Calculations on Ti2WMoS8 (space group P3m1) with PBE+D3(BJ) (remark: doubtful) yield a lattice constant c of 23.78 Å.
As measured, ClFPb (P4/nmm) at ambient pressure has a band gap of 5.2 eV (single crystal, reflection spectroscopy). Calculations on matlockite (ClFPb) (under 2 GPa) with DFT (PBEsol) yield a calculated band gap of 3.4 eV.
Calculations on ZrTiCo2Bi2 (space group P-4m2) with DFT-LDA (remark: doubtful) yield a mean electron effective mass of 1.94 m_e.
Calculations on HfTi (space group R-3m, #166) with PET-OMAD-S (machine-learned potential) yield an energy relative to the Pmm2 structure of 88.60 meV/atom.
Calculations on a free-standing 2D crystal of As<sub>4</sub>S<sub>3</sub>Se<sub>3</sub> (uniaxial strain of +2% parallel to the shortest primitive vector) with DFT (PBEsol) (remark: doubtful: it relaxed to a cell whose proportions differ from the given one's by over 8%) yield a hole mass (harmonic mean over directions) of 0.580 m_e, an energy relative to the unstrained cell of 0.446 meV/atom and a uniaxial stress, positive in tension of 0.169 N/m.
With r2SCAN meta-GGA, we obtain for Ge<sub>2</sub>Si<sub>2</sub>Sn (space group R3m, #160) a volume of 24 Å³/atom.
With DFT-LDA, we obtain for Sr3ZrTi2O9 (space group P-3m1) (-3% uniaxial strain along [0001]) a volume of 12 Å³/atom.
With DFT (PBEsol), we obtain for silver cobaltite (space group R-3m, #166) (-0.75% strain applied along the [0001] axis) (remark: without LO-TO splitting) a highest zone-center phonon frequency of 635 cm-1.
With r2SCAN meta-GGA, we obtain for CO<sub>8</sub>Si<sub>3</sub> (space group P3m1, #156) a volume of 15 Å³/atom.
With rSCAN, we obtain for MoSeTe (space group P-6m2, #187) (remark: doubtful: it includes the strain energy of another functional's geometry) a formation energy of -0.5 eV/atom.
Calculations on Hf2TaS3Se3 (space group P3m1) with r2SCAN+rVV10 yield a density of states within about 0.2 eV of the Fermi level of 0.277 states/eV per atom.
Calculations on AgBiSeTe (space group R3m) (-2.4% biaxial strain in the (11-20) plane) with DFT (PBEsol) yield a hole mass (harmonic mean over directions) of 0.249 m_e, an energy relative to the unstrained cell of 3.471 meV/atom and a mean in-plane stress, positive in tension of -0.653 GPa.